First-principles data

Crystal & Space group & Case & Theory & Remark & Result & lab value \\
\hline
TiVO4 & I-4m2, #119 & - & PET-OMat-S (machine-learned potential) & - & cell volume per atom 12 Å3/atom & - \\
Nb2O5 & P2/m, #10 & - & GGA-PBE & - & cell volume per atom 14 Å3/atom & Nb2O5 (C2/c): volume 11.91 Å³/atom (diffraction) \\
Ba2SnTiO6 & Fm-3m & - & PW91 & doubtful: it includes the strain energy of another functional's geometry & ΔH_f -2.7 eV per atom & - \\
ScIn4GaN6 & C2/m & -0.8% biaxial strain in the (001) plane & MACE-MPA-0 (machine-learned potential) & - & E(ε) − E(0) 1.426 meV atom⁻¹; mean in-plane stress (negative in compression) -2.290 GPa & - \\
Pb2ZrNbO6 & R3m, #160 & - & GGA-PBEsol & - & cell volume per atom 14 Å3/atom & - \\
NbMoSe3S & P3m1 & - & PBE+D3(BJ) & - & density ρ 6.407 g/cm^3; mean nearest-neighbour distance 2.520 Å; unit cell dimension a 3.314 Å; c 12.48 Å; Nb-site bond length averaged over the 6 nearest neighbours 2.575 Å & - \\
InAlPAs & Pmm2, #25 & - & PBE0 & - & calculated band gap E_g 2.5 eV & - \\
SnC & P-6m2, #187 & - & r2SCAN+rVV10 & - & cell volume per atom 14 Å3/atom & - \\
trigonal Te & P3121 & +1% biaxial strain in the (0001) plane & LDA & - & lowest optical phonon frequency at Γ (imaginary shown as negative) 80.80 1/cm & - \\
WMoO6 & P2_1, #4 & - & GGA-PBEsol & - & cell volume per atom 14 Å3/atom & - \\
Ca4BiAs & I4mm, #107 & - & r²SCAN & doubtful: the gap is so narrow that the bands may be crossed or inverted & calculated band gap E_g 0.1 eV & - \\
CsCl-type CsBr & Pm-3m & -2.4% biaxial strain in the (110) plane & GGA-PBEsol & without LO-TO splitting & ω_max(Γ) 86 1/cm & unstrained CsBr (Pm-3m): highest zone-centre phonon 76.39 cm⁻¹ (measured phonon dispersion) \\
Li8SnO6 & R-3, #148 & - & GGA-PBE & - & density ρ 3.319 g/cm^3; mean nearest-neighbour distance 1.939 Å; unit cell dimension a 5.508 Å; c 15.44 Å; Sn-site bond length averaged over the 6 nearest neighbours 2.124 Å & a = 5.46, c = 15.28 Å (X-ray diffraction) \\
SnGeSe2 & - & free-standing 2D crystal, uniaxial strain of -1% parallel to the shortest primitive vector & rev-vdW-DF2 & doubtful: the k-points may have missed a band edge, or a crossing of bands & ionization potential 4.9 eV & - \\
1T-SnSe2 & P-3m1, #164 & [1-100]–[0001] shear strain: +5.4% & LDA & - & lowest optical phonon frequency at Γ (imaginary shown as negative) 126.2 1/cm & - \\
wurtzite AlAs & P63mc & -0.75% uniaxial strain along [1-100] & GGA-PBE & - & E(ε) − E(0) 0.455 meV atom⁻¹; longitudinal stress in uniaxial tension (+) or compression (−) -0.784 GPa & - \\